{"formula": "VTiO4", "sg": "Cmmm", "case": "on the lattice of ZrTiO4", "xc": "PBEsol", "average distance from each atom to its closest neighbor [Å]": 2.000, "mean distance d_avg of the 6 nearest atoms from the V site [Å]": 2.009}
{"formula": "Hf₂As₂S", "sg": "P3̄m1", "xc": "PBEsol", "formation energy from the elements [eV/atom]": -0.78}
{"formula": "FeB-type titanium monosilicide", "case": "uniaxial [010] strain of +1.6%, laterally clamped", "xc": "r2SCAN", "N(E) within ~0.2 eV of EF [states/eV per atom]": 0.279, "elastic strain energy [meV atom⁻¹]": 2.981, "σ (uniaxial, tension positive) [GPa]": 4.426}
{"formula": "cubic cesium antimonide", "case": "uniaxial [110] strain of -3%, laterally clamped", "xc": "r2SCAN", "theoretical bandgap [eV]": 1.30, "expt.": "unstrained Cs3Sb (DO3, Fm-3m): band gap 1.6 eV"}
{"formula": "Mg2Co3Ni3C2", "sg": "P-4m2", "xc": "PET-OMat-S (machine-learned potential)", "elastic stiffness coefficient c44 [GPa]": 60.04}
{"formula": "Pb3MgO4", "sg": "P4/mmm", "xc": "SevenNet-0 (machine-learned potential)", "lowest Γ-point phonon frequency excluding acoustic modes (imaginary reported as negative) [cm⁻¹]": -178.2}
{"formula": "InGaSe₂", "case": "two-dimensional (2D) nanosheet", "xc": "PBE0@PBE", "remark": "doubtful", "conduction band minimum below the vacuum level [eV]": 3.89}
{"formula": "antimony oxybromide", "case": "two-dimensional (2D) nanosheet, using the VOBr cell parameters", "xc": "HSE06", "theoretical minimum direct band gap [eV]": 2.221}
{"formula": "IrCo3GeSi3", "sg": "R3", "case": "at 7.5 GPa", "xc": "SevenNet-l3i5 (machine-learned potential)", "cell volume per atom [Å3/atom]": 11.6}
{"formula": "copper indium diselenide", "sg": "P6₃/mmc", "xc": "PBE", "cell volume per atom [Å3/atom]": 27.6, "expt.": "CuInSe2 (I-42d): volume 24.24 Å³/atom (diffraction)"}
{"formula": "Sn2Ge2P2IBr", "case": "sheet, +0.75% biaxial strain in its plane", "xc": "HSE06", "remark": "doubtful", "valence band maximum below the vacuum level [eV]": 5.52}
{"formula": "GaAl4P5", "sg": "Imm2", "xc": "GFN1-xTB (tight binding)", "cell volume per atom [Å3/atom]": 21.6}
{"formula": "AgSbCl₄", "sg": "P3m1", "xc": "LDA", "remark": "doubtful: the cell is unstable against strain in DFT", "elastic stiffness coefficient c11 [GPa]": 38.63, "elastic stiffness coefficient c12 [GPa]": 37.36, "elastic stiffness coefficient c13 [GPa]": 12.85, "elastic stiffness coefficient c33 [GPa]": 18.50, "elastic stiffness coefficient c44 [GPa]": 4.79}
{"formula": "TaVO₅", "sg": "P2₁/m", "case": "-3% [100] uniaxial strain", "xc": "GLLB-SC", "remark": "doubtful: the result may have an error that comes from the set-up or the analysis", "electron effective mass m* [mₑ]": 3.06}
{"formula": "rubidium niobate", "sg": "Amm2", "case": "using the KNbO₃ cell parameters", "xc": "PBEsol", "lowest Γ-point phonon frequency excluding acoustic modes (imaginary reported as negative) [cm⁻¹]": -42.47}
{"formula": "CdZn4Te5", "sg": "I-4m2", "case": "+1.5% biaxial strain in the (001) plane, other dimensions held", "xc": "bond-order (force field)", "elastic strain energy [meV atom⁻¹]": 4.004, "average in-plane stress (tensile positive) [GPa]": 1.437}
{"formula": "AgAl₃", "sg": "C2/m", "case": "(001)-plane biaxial strain: -0.8%", "xc": "PBEsol", "cell volume per atom [Å3/atom]": 16.1}
{"formula": "Sn2P", "sg": "I41/amd", "case": "+2.25% biaxial strain in the (001) plane, other dimensions held", "xc": "PBEsol", "N(E) within ~0.2 eV of EF [states/eV per atom]": 0.399, "elastic strain energy [meV atom⁻¹]": 9.902, "average in-plane stress (tensile positive) [GPa]": 3.190}
{"formula": "W₃ZrS₈", "sg": "P6̄m2", "xc": "PBE+D3(BJ)", "crystal density [g/cm^3]": 6.798, "average distance from each atom to its closest neighbor [Å]": 2.444, "lattice constant a [Å]": 3.238, "unit cell dimension c [Å]": 24.19, "mean distance d_avg of the 6 nearest atoms from the Zr site [Å]": 2.503}
{"formula": "LaLuAl₂O₆", "sg": "P3̄m1", "case": "(112̄0)-plane biaxial strain: +0.75%", "xc": "PBE", "cell volume per atom [Å3/atom]": 12.8}
{"formula": "GST124", "case": "two-dimensional (2D) nanosheet", "xc": "LDA", "formation energy from the elements [eV/atom]": -0.05}
{"formula": "Mg4SSe2Te", "sg": "Amm2", "xc": "PET-OMAD-S (machine-learned potential)", "formation energy from the elements [eV/atom]": -1.14}
{"formula": "Rb₄ZrSe₄", "sg": "P4̄3m", "xc": "PBEsol", "remark": "without LO-TO splitting", "top zone-centre optical mode [cm⁻¹]": 272}
{"formula": "Mg₂Pb₂As₃P", "sg": "R3m", "xc": "PBEsol", "formation energy from the elements [eV/atom]": -0.07}
{"formula": "bismuth scandate", "sg": "R3c", "case": "using the BiFeO₃ cell parameters", "xc": "PBE", "lowest Γ-point phonon frequency excluding acoustic modes (imaginary reported as negative) [cm⁻¹]": 93.66}
{"formula": "germanium selenide", "sg": "Ibam", "xc": "LDA", "remark": "doubtful: it includes the strain energy of another functional's geometry", "energy relative to the rock-salt phase [meV atom⁻¹]": 123.9}
{"formula": "Zr3Ti3In2C2", "sg": "P-4m2", "case": "+1.5% biaxial strain in the (001) plane", "xc": "PBE", "cell volume per atom [Å3/atom]": 17.6}
{"formula": "2H-gallium arsenide", "case": "(0001)-plane biaxial strain: -2.4%", "xc": "r2SCAN", "remark": "without LO-TO splitting", "top zone-centre optical mode [cm⁻¹]": 281, "expt.": "GaAs (P63mc): highest zone-centre phonon 267 cm⁻¹ (nanostructure, Raman scattering at room temperature)"}
{"formula": "KPtS₆I", "sg": "P312", "xc": "MACE-MPA-0 (machine-learned potential)", "cell volume per atom [Å3/atom]": 30.0}
{"formula": "ScZn2Se3F", "sg": "P-6m2", "xc": "rev-vdW-DF2", "theoretical minimum direct band gap [eV]": 1.249}
{"formula": "rutile niobium dioxide", "xc": "MACE-MPA-0 (machine-learned potential)", "lowest Γ-point phonon frequency excluding acoustic modes (imaginary reported as negative) [cm⁻¹]": 98.72}
{"formula": "NbWO₅", "sg": "I4mm", "xc": "PBEsol", "crystal density [g/cm^3]": 4.636, "average distance from each atom to its closest neighbor [Å]": 1.868, "lattice constant a [Å]": 5.230, "unit cell dimension c [Å]": 9.343, "mean distance d_avg of the 5 nearest atoms from the Nb site [Å]": 1.931}